Computed values

crystal	space group	system	functional	remark	result	experimental value
SbTe<sub>2</sub>Th	Amm2	-	rev-vdW-DF2	-	formation energy per atom -0.8 eV per atom	-
C<sub>2</sub>NiTh<sub>2</sub>	I4/mmm	-	r2SCAN, from the Fermi surface	-	mean plasma energy ħω_p 2.41 eV	-
HfMoSi	P4/nmm	-	DFT-r2SCAN	-	theoretical density 10.03 g/cc; signed distance to the hull of all other phases (positive above) 127 meV per atom; atomization energy per atom 6.17 eV per atom; density of states at the Fermi energy 0.57 per eV per atom	-
BGaO<sub>4</sub>Sn	Pmc2<sub>1</sub>	-	r2SCAN+rVV10	-	signed distance to the hull of all other phases (positive above) 31 meV per atom	-
As<sub>4</sub>Be<sub>2</sub>Ca<sub>3</sub>Cu<sub>2</sub>	P-3m1	-	r2SCAN+rVV10	-	formation energy per atom -0.8 eV per atom	-
CuTe<sub>2</sub>Y	P3m1	-	a calculation of effective masses (r2SCAN on HSE06's structure, without spin-orbit coupling)	-	average effective mass of holes 0.49 m_e; electron DOS mass 1.775 m_e; minimum directional electron effective mass 0.48 m_e; electron effective mass in the heaviest direction 1.35 m_e; CB to CB+1 separation ΔE at the CBM k-point 1.76 eV; hole density-of-states effective mass 1.246 m_e	-
AlNbO4	I41md	temperature: 300	Boltzmann equation in r2SCAN	-	κ<sub>l</sub>,avg at T = 300 K (r²SCAN) 6.3 W/m-K	AlNbO4 (C2/m): thermal conductivity = 2 W/(m K) (polycrystal, 90.6% dense, 298 K, laser flash with DSC heat capacity)
P<sub>6</sub>Th<sub>5</sub>	C2/m	-	DFT-r2SCAN	-	theoretical E<sub>gap</sub> 0.0 eV	-
O<sub>3</sub>W	C2	-	r2SCAN+U	-	theoretical density 6.90 g/cc	O3W (monoclinic, P21/c): density = 7.2 g/cm³
Fe<sub>2</sub>GeSbTc<sub>4</sub>	R-3m	-	DFT-r2SCAN	-	root-mean-square band velocity at E<sub>F</sub> 3.40 10⁵ m/s	-
BeBr<sub>5</sub>LiPd	Cm	-	r2SCAN+rVV10	without LO-TO splitting	top zone-centre optical mode 558 cm-1	-
As<sub>2</sub>Pa	P4/nmm	-	PBEsol, fully quasi-harmonic	-	fully quasi-harmonic average linear thermal expansivity at 300 K using the PBEsol functional 9.7 ×10⁻⁶ K⁻¹	-
IKO<sub>3</sub>	R-3	gap: HSE06	the Bethe-Salpeter equation (on r2SCAN's bands, from HSE06's gap)	-	excitation energy of the lowest bright exciton (using the HSE06 band gap) 3.90 eV	-
GaAl2	R-3m	-	DFT-r2SCAN	-	bulk resistivity at room temperature 6 μΩ·cm	-
Cs<sub>3</sub>CuGe<sub>4</sub>	Cmcm	-	DFT-r2SCAN	-	volume 36 Å^3/atom	-
Li2CdGeO4	Pmn21	-	DFT-PBE	-	volume 12 Å^3/atom	volume = 11.65 Å³/atom (diffraction)
ordered W<sub>0.5</sub>Mo<sub>0.5</sub>O<sub>3</sub>	P2<sub>1</sub>/m	-	DFT-HSE06	-	theoretical E<sub>gap</sub> 0.0 eV	-
BiCuO2	P21/m	-	DFT-PBEsol	without LO-TO splitting	top zone-centre optical mode 632 cm-1	-
BiRhSc	F-43m	-	DFT-r2SCAN	-	volume 22 Å^3/atom	-
Br<sub>7</sub>Nb<sub>3</sub>Se<sub>5</sub>	P2<sub>1</sub>/m	-	r2SCAN+rVV10	-	theoretical density 5.03 g/cc; signed distance to the hull of all other phases (positive above) 10 meV per atom; atomization energy per atom 3.87 eV per atom	-
PbS<sub>2</sub>Sb<sub>2</sub>Se<sub>2</sub>	R-3m	-	r2SCAN+rVV10, averaged at 300 K	-	average effective mass of holes 0.25 m_e	-
Ag<sub>5</sub>AlO<sub>2</sub>	P-3m1	-	PBEsol with the coupling to phonons	-	Sommerfeld coefficient 3.41 mJ/(mol K²)	-
O<sub>6</sub>RbScSe<sub>2</sub>	P6<sub>3</sub>mc	-	DFT-r2SCAN	-	electronic contribution to the dielectric constant 3.12; frequency of the lowest-lying optical mode 40 cm-1; highest phonon frequency at Γ with the non-analytical term correction 920 cm-1; maximum principal refractive index n<sub>max</sub> 1.84; largest principal component of the Born dynamical charge on scandium 5.14 e	-
Al<sub>2</sub>Rh<sub>3</sub>Zn	P-3m1	-	DFT-r2SCAN	-	bulk resistivity at room temperature 3 μΩ·cm	-